Calculated properties

Q: What does HSE06+D3 give for La3Al5O12 garnet?
A: The computed energy gap is 5.23 eV.

Q: What does DFT-r2SCAN give for K2Cd2O3 [P21/c, #14]?
A: The computed energy gap is 1.07 eV.

Q: What does r2SCAN+rVV10 give for Cs4SiTe4 [P-43n, #218]?
A: The computed energy gap is 2.30 eV.

Task: estimate the r2SCAN+rVV10 result for Ag2GeTe2Se [Cmc21, #36].
Answer: computed energy gap 0.18 eV

Q: What does DFT-HSE06 give for Ag16Hg8Sn7VSe8S24 [Cm, #8]?
A: The computed energy gap is 1.06 eV.

Task: estimate the DFT-HSE06 result for Bi3InO6 [Cmc21, #36].
Answer: computed energy gap 3.14 eV

Task: estimate the r2SCANh result for Ag7Cd16Ga9S32 [Cm, #8] (non-spin-polarized).
Answer: computed energy gap 1.45 eV

Task: estimate the DFT-HSE06 result for Ca2Fe2O5 [Ima2, #46].
Answer: computed energy gap 3.27 eV

Task: estimate the DD-RSH-CAM with spin-orbit coupling result for wurtzite-derived Zn3WN4.
Answer: computed energy gap 4.21 eV
Experiment gives it a band gap of 4.0 eV (powder, diffuse reflectance).

Task: estimate the DFT-HSE06 result for In2AlAs3 [I-4m2, #119].
Answer: computed energy gap 1.13 eV

Q: What does DFT-HSE06 give for ordered Cd0.5Zn0.5Te [I-42d, #122]?
A: The computed energy gap is 1.85 eV.

Task: estimate the r2SCAN+rVV10 result for Ag3Sn2Te4 [C2/c, #15].
Answer: computed energy gap 0.00 eV